First-principles data

| formula | space group | case | functional | electron affinity χ [eV] | lab value |
|---|---|---|---|---|---|
| CdMgCl4 | - | 2D slab | PBEsol | 3.6 | - |
| AlGaP2 | P3m1, trigonal | (11-20) surface plane, 3.9 Å slab | PBE | 3.8 | - |
| ZnCdAsI | R3m, rhombohedral | (11-20) surface plane, 6.6 Å slab | PBEsol | 3.7 | - |
| paratellurite (TeO2) | - | (101) surface plane, 8.1 Å slab | PBEsol | 3.8 | - |
| InS | - | 2D slab | HSE06@PBE | 3.4 | - |
| SnSiO4 | Cmmm, orthorhombic | (010) surface plane, 9.8 Å slab | PBE | 5.7 | - |
| 2H β-GaSe | - | 2D slab, 1-layer | LDA | 3.9 | GaSe (phase not stated): electron affinity = 3.35 eV |
| ScInN2 | P3m1 | (11-20) surface, 7.1 Å film | PBE | 3.2 | - |
| zinc blende BP | - | (110) surface plane, 6.4 Å slab | HSE06 | 4.8 | - |
| ScLiTe2 | R3m, rhombohedral | (11-20) surface plane, 6.9 Å slab | PBEsol | 4.2 | - |
| AgCaAs | P63/mmc, hexagonal | (11-20) surface plane, 8.8 Å slab | PBE+D3(BJ) | 3.3 | - |
| wurtzite CdTe | - | (10-10) surface plane, 16.2 Å slab | HSE06@PBE | 4.0 | CdTe (F-43m): electron affinity = 4.28 eV |
| monoclinic AlGaO3 | - | (110) surface plane, 8.7 Å slab | PBEsol | 4.1 | - |
| AlGa3As2P2 | Cm, monoclinic | (010) surface plane, 9.8 Å slab | HSE06@PBE | 4.1 | - |
| InP | - | (110) surface plane, 8.4 Å slab | HSEsol | 3.8 | electron affinity = 4.4 eV ((110) face, derived from the photoelectric threshold) |
| TiO2(B) | C2/m, monoclinic | (110) surface plane, 3.6 Å slab | r2SCAN | 4.2 | TiO2 (phase not stated): electron affinity = 4.8 eV (single crystal, (110) face, derived from measured work function minus bulk Fermi level depth, UPS and conductivity) |